Calculated properties

Q: What does r2SCAN meta-GGA give for Mg3PCl3 in Pm?
A: The wavenumber of the lowest-lying optical phonon at the Brillouin zone centre (negative if imaginary) is 64.29 cm-1, the mean high-frequency relative permittivity is 3.135 and the n_avg (long-wavelength limit, mean over directions) is 1.770.

Q: What does HSE06 hybrid DFT give for TiPtS2Te2 in P3m1 (on the lattice of SnPtS2Te2)?
A: The calculated band gap is 0.00 eV.

Q: What does PET-MAD-S 1.6 (machine-learned potential) give for Y2Ga3N5 in Imm2?
A: The ΔE_f is -1.02 eV per atom.

Task: estimate the PBEsol+DMFT result for V2W in I4/mmm.
Answer: max. long-lived d moment (PM state) 0.220 μ_B, maximum instantaneous local moment of a d shell 1.848 μ_B and mass enhancement factor 1.213

Q: What does HSE06 hybrid DFT give for Cd5S2Se3 in Imm2?
A: The calculated lowest direct bandgap is 1.657 eV.

Q: What does r2SCAN meta-GGA give for Y3Ru2Au in P4/mmm (+3% uniaxial strain along [100], other dimensions held) (remark: without LO-TO splitting)?
A: The highest phonon wavenumber at q = 0 (without LO–TO splitting) is 207 cm-1.

As measured, AgAlSe2 (I-42d) has a band gap of 2.55 eV.
Q: What does r2SCAN0 give for silver aluminum selenide (AgAlSe2) in P42/m?
A: The calculated lowest direct bandgap is 4.579 eV.

Task: estimate the rev-vdW-DF2 result for BaAg2Si2 in I4/mmm.
Answer: atomic volume 21.9 Å3/atom

Q: What does r2SCAN meta-GGA give for barium titanate (BaTiO3) in P21/m?
A: The ⟨d_NN⟩ (Ba site, 5-fold coordination) is 2.659 Å.

Task: estimate the DFT-LDA result for ZrHfS3Te in P3m1.
Answer: atomic volume 23.1 Å3/atom

Task: estimate the DFT (PBEsol) result for AuCdAs in P3m1 (remark: without LO-TO splitting).
Answer: highest phonon wavenumber at q = 0 (without LO–TO splitting) 144 cm-1

Q: What does PET-OMAD-S (machine-learned potential) give for Nb2V3Al in R-3m?
A: The bulk modulus B_0 is 159 GPa.

Task: estimate the r2SCAN meta-GGA result for FrTlInCl3 in Cmmm.
Answer: ΔE_f -1.39 eV per atom

Q: What does HSE06 hybrid DFT give for Mo4C3 in I4/mmm?
A: The average DOS within approximately ±0.2 eV of the Fermi level is 0.377 states/eV per atom.

Task: estimate the MACE-MPA-0 (machine-learned potential) result for Pt2CuZn in P4/mmm (remark: without LO-TO splitting).
Answer: highest phonon wavenumber at q = 0 (without LO–TO splitting) 189 cm-1

Task: estimate the PET-MAD-S 1.6 (machine-learned potential) result for Sr3SSe2 in P-3m1.
Answer: elastic stiffness coefficient c44 38.34 GPa, Poisson's ratio ν_H in the Hill approximation 0.227, polycrystalline longitudinal sound velocity 4.601 km s⁻¹, speed of sound (shear waves, polycrystal) 2.735 km s⁻¹ and θ_D^el 291.1 K

Q: What does DFT (PBEsol) give for Cs2KSc3Te6 in C2/m?
A: The wavenumber of the lowest-lying optical phonon at the Brillouin zone centre (negative if imaginary) is 50.67 cm-1.

Q: What does MACE-MPA-0 (machine-learned potential) give for C54 titanium disilicide (+1.2% uniaxial strain along [100])?
A: The wavenumber of the lowest-lying optical phonon at the Brillouin zone centre (negative if imaginary) is 180.2 cm-1.

Task: estimate the DFT (PBEsol) result for HfTi2SnC4 in P3m1 (remark: without LO-TO splitting).
Answer: highest phonon wavenumber at q = 0 (without LO–TO splitting) 691 cm-1

Task: estimate the r2SCAN+SOC result for Mg2Pt in C2/c.
Answer: atomic volume 16.7 Å3/atom

Task: estimate the DFT (PBEsol) result for Ag2CdPbO4 in I-42m.
Answer: average DOS within approximately ±0.4 eV of the Fermi level 0.436 states/eV per atom

Task: estimate the PET-OMat-S (machine-learned potential) result for Hf2TaNbSiGe in C2/c.
Answer: atomic volume 18.2 Å3/atom

Q: What does DFT-LDA give for TaNi2Si2 in I4/mmm?
A: The ΔE_f is -0.59 eV per atom.

Q: What does DFT (PBEsol) give for Mo2Ru in I4/mmm?
A: The calculated band gap is 0.00 eV.

Q: What does PET-OMat-S (machine-learned potential) give for In2Ga4As3Sb3 in P3m1 (remark: without LO-TO splitting)?
A: The highest phonon wavenumber at q = 0 (without LO–TO splitting) is 241 cm-1.

Task: estimate the r2SCAN meta-GGA result for CaHfGeO5 in C2/c (+2% biaxial strain in the (001) plane).
Answer: maximum first-shell Ca–neighbour separation r_max 2.740 Å and strain component in the direction normal to (001) -1.455 %

Task: estimate the DFT (PBEsol) result for Ca4As2BrI in R-3m (+1.5% shear strain between [11-20] and [1-100]).
Answer: static relative permittivity 13.4

Task: estimate the DFT (PBEsol) result for InAl3N3As in R3m (+1.5% biaxial strain in the (0001) plane, other dimensions held).
Answer: average DOS within approximately ±0.2 eV of the Fermi level 0.149 states/eV per atom, E_strain 4.764 meV atom⁻¹ and mean in-plane stress σ_∥ (positive = tensile) 3.419 GPa

Q: What does DFT (PBEsol) give for YSc2GaN in P4/mmm?
A: The wavenumber of the lowest-lying optical phonon at the Brillouin zone centre (negative if imaginary) is 99.37 cm-1.

Q: What does vdW-DF2 give for NiAu2CuSn2 in Immm?
A: The atomic volume is 21.3 Å3/atom.

Q: What does DFT (PBEsol) give for BeGePAs in I212121?
A: The speed of sound (shear waves, polycrystal) is 3.734 km s⁻¹ and the θ_D^el is 465.5 K.

Q: What does DFT (PBEsol) give for ScZn2NiB in P4/mmm?
A: The ΔE_f is -0.08 eV per atom.